{"compound": "FrBrCl", "space_group": "C2/m", "system": "at 4 GPa", "method": "HSE06", "computed band gap [eV]": 3.17}
{"compound": "Al3CuAs2Se2", "space_group": "P-4m2, no. 115", "method": "HSE06", "computed band gap [eV]": 2.07}
{"compound": "2H-CuYO2", "space_group": "P6_3/mmc, no. 194", "lab value": "CuYO2 (phase not stated): optical gap 3.5 eV", "method": "evGW0@r2SCAN", "computed band gap [eV]": 3.88}
{"compound": "Nb3Ag2", "space_group": "Fmmm", "method": "PBEsol", "remark": "doubtful: it relaxed to a cell whose proportions differ from the given one's by over 8%", "computed band gap [eV]": 0.00}
{"compound": "MgScTiCSn", "space_group": "Pmmm, no. 47", "system": "+2.25% uniaxial strain along [010], other dimensions held", "method": "LDA", "computed band gap [eV]": 0.00}
{"compound": "Sn3Si5GeC3", "space_group": "Cm", "system": "-1.5% biaxial strain in the (001) plane", "method": "HSE06", "computed band gap [eV]": 0.31}
{"compound": "Al4PSb3", "space_group": "P3m1, no. 156", "method": "HSE06", "computed band gap [eV]": 0.79}
{"compound": "AgPt4", "space_group": "R-3m, no. 166", "method": "PBEsol+SOC", "computed band gap [eV]": 0.00}
{"compound": "Au2HPS4", "space_group": "P1, no. 1", "system": "+3% biaxial strain in the (001) plane", "method": "PBEsol", "computed band gap [eV]": 1.70}
{"compound": "AlB4P5", "space_group": "R3m, no. 160", "method": "LAK", "computed band gap [eV]": 0.23}
{"compound": "Lu4Ca3O9", "space_group": "R32, no. 155", "method": "HISS+SOC", "computed band gap [eV]": 5.86}
{"compound": "CaNb2O6", "space_group": "C2/m", "system": "on the lattice of SrNb2O6", "method": "vdW-DF-C09", "computed band gap [eV]": 3.49}
{"compound": "AgCNS", "space_group": "R3m", "system": "+1% uniaxial strain along [1-100]", "lab value": "AgCNS (C2/c): band gap 3.4 eV (powder, nanostructure, diffuse reflectance)", "method": "HSE06", "computed band gap [eV]": 3.39}
{"compound": "Hg2Cd2MgSe5", "space_group": "I-4m2, no. 119", "system": "-3.6% uniaxial strain along [110]", "method": "vdW-DF", "remark": "doubtful: the gap is so narrow that the bands may be crossed or inverted", "computed band gap [eV]": 0.06}
{"compound": "K2CsPO4", "space_group": "I-42m, no. 121", "system": "at 5 GPa", "method": "HSE06", "computed band gap [eV]": 6.15}
{"compound": "BaBi2S4", "space_group": "Cmcm", "system": "on the lattice of SrBi2S4", "method": "DD-r2SCANH+SOC", "computed band gap [eV]": 0.83}
{"compound": "AlGaInN3", "space_group": "Pmm2, no. 25", "method": "HSE06", "computed band gap [eV]": 2.34}
{"compound": "SrMgAg2In2", "space_group": "P-3m1", "method": "HISS", "computed band gap [eV]": 0.00}
{"compound": "AgCaAs", "space_group": "I4/mmm, no. 139", "system": "on the lattice of CaLiAs", "method": "HSE06", "computed band gap [eV]": 0.00}
{"compound": "RuNb2", "space_group": "P-3m1, no. 164", "system": "on the lattice of Hf2Ru", "method": "HSE06", "computed band gap [eV]": 0.00}
{"compound": "IrKS2", "space_group": "R3m, no. 160", "system": "+3% uniaxial strain along [0001]", "method": "SOGGA11-X", "computed band gap [eV]": 4.36}
{"compound": "Cs2SF4Cl2", "space_group": "I4/m, no. 87", "method": "HSE03", "computed band gap [eV]": 2.92}
{"compound": "D019 WCo3", "space_group": "P63/mmc", "system": "-3% biaxial strain in the (0001) plane", "method": "r²SCAN", "computed band gap [eV]": 0.00}
{"compound": "Li3PSe4", "space_group": "P-43m, no. 215", "system": "on the lattice of Li3PS4", "method": "PBEsol", "computed band gap [eV]": 1.72}
{"compound": "ZnMg4O5", "space_group": "I4/m, no. 87", "system": "+1.5% biaxial strain in the (100) plane, other dimensions held", "method": "LDA", "computed band gap [eV]": 3.35}
{"compound": "InSbTe2", "space_group": "C2/m, no. 12", "method": "PBEsol+D3(BJ)", "computed band gap [eV]": 0.00}
{"compound": "CuCd2Pt3", "space_group": "P-3m1, no. 164", "system": "on the lattice of Pt3Ag2Cu", "method": "HSE06", "computed band gap [eV]": 0.00}
{"compound": "HfFeSb2", "space_group": "P-3m1, no. 164", "method": "LDA", "computed band gap [eV]": 0.00}
{"compound": "LiAgGa2Se3Te", "space_group": "P1", "system": "on the lattice of LiAgAl2Se3Te", "method": "PBE0", "computed band gap [eV]": 2.82}
{"compound": "GaCoPdTi", "space_group": "F-43m, no. 216", "method": "r²SCAN", "computed band gap [eV]": 0.00}
{"compound": "BiCu4In4Sb3", "space_group": "P-43m, no. 215", "method": "r²SCAN", "computed band gap [eV]": 0.00}
{"compound": "Ni4PdCr", "space_group": "F-43m, no. 216", "method": "HSE06", "remark": "not the ground state", "computed band gap [eV]": 0.00}